Calculated properties

Formula & Space group & System & Theory & Remark & Result & lab value \\
\hline
YBC & P-6m2 & - & r2SCAN+SOC & - & electronic density of states near the Fermi level (within about 0.4 eV) 0.127 states/eV per atom & - \\
Ba3Tl2O5Se & P4/mmm & - & DFT (PBEsol) & - & average volume per atom 19.7 Å³/atom & - \\
MnFeAuC & P2/m & - & r2SCAN+rVV10 & - & magnetic moment per atom 1.18 μB/atom & - \\
ZrS$_2$ & I4/m & - & r2SCAN meta-GGA & without LO-TO splitting & highest-frequency Γ mode without LO–TO splitting 396 cm^-1 & ZrS2 (P-3m1): highest zone-centre phonon = 335 cm⁻¹ (Raman at room temperature) \\
SrH$_4$O$_2$BrCl & Cm & - & DFT (PBEsol) & doubtful & hole effective mass (harmonic mean over directions) 2.072 m_e; longitudinal sound velocity v$_l$ (polycrystalline) 2.772 km/s; aggregate shear-wave velocity V$_S$ 1.332 km/s; θ$_D$ from elastic constants 170.7 K & - \\
BeAg2GeSe4 & I-4, No. 82 & - & r2SCAN+rVV10 & - & computed bandgap 1.14 eV & - \\
LiSrAs & P$\bar{6}$m2 & - & PET-OMat-S (machine-learned potential) & - & average volume per atom 24.5 Å³/atom & LiSrAs (Pnma): volume = 23.13 Å³/atom (295 K, diffraction) \\
In$_2$O$_3$ & Pbcn & (001) in-plane biaxial strain of +4.5% & r2SCAN meta-GGA & doubtful & average ε$_∞$ 5.038; direction-averaged n(0) 2.245 & unstrained In2O3 (Ia-3): electronic permittivity = 4.08 (single crystal), refractive index = 2.1 \\
MgInAlTe$_4$ & I$\bar{4}$ & - & HSE06 hybrid DFT & - & average volume per atom 34.7 Å³/atom & - \\
KAgTiF$_6$ & P312 & - & r2SCAN meta-GGA & doubtful: two programs disagree under PBEsol & length of lattice vector c 5.112 Å & - \\
YCuPb$_5$ & P4/mmm & - & DFT (PBEsol) & - & average volume per atom 26.6 Å³/atom & - \\
Cd2HfSnO6 & R3 & - & r2SCAN meta-GGA & - & average volume per atom 12.6 Å³/atom & - \\
MgYCu$_2$Si$_2$ & P$\bar{3}$m1 & - & r2SCAN meta-GGA & - & ρ(300 K) 22.6 μΩ-cm & - \\
CdGaSbTe & R3m & (0001) in-plane biaxial strain of +1.5% & SevenNet-0 (machine-learned potential) & - & E$_{strain}$ 2.276 meV atom⁻¹; mean biaxial stress (tension positive) 0.739 GPa & - \\
K$_2$SICl$_3$Br$_2$ & Fmm2 & - & DD-r2SCANH & - & computed minimum direct band gap 3.079 eV & - \\
InB$_3$As$_4$ & Cm & - & r2SCAN meta-GGA & - & E$_f$ 0.11 eV atom⁻¹ & - \\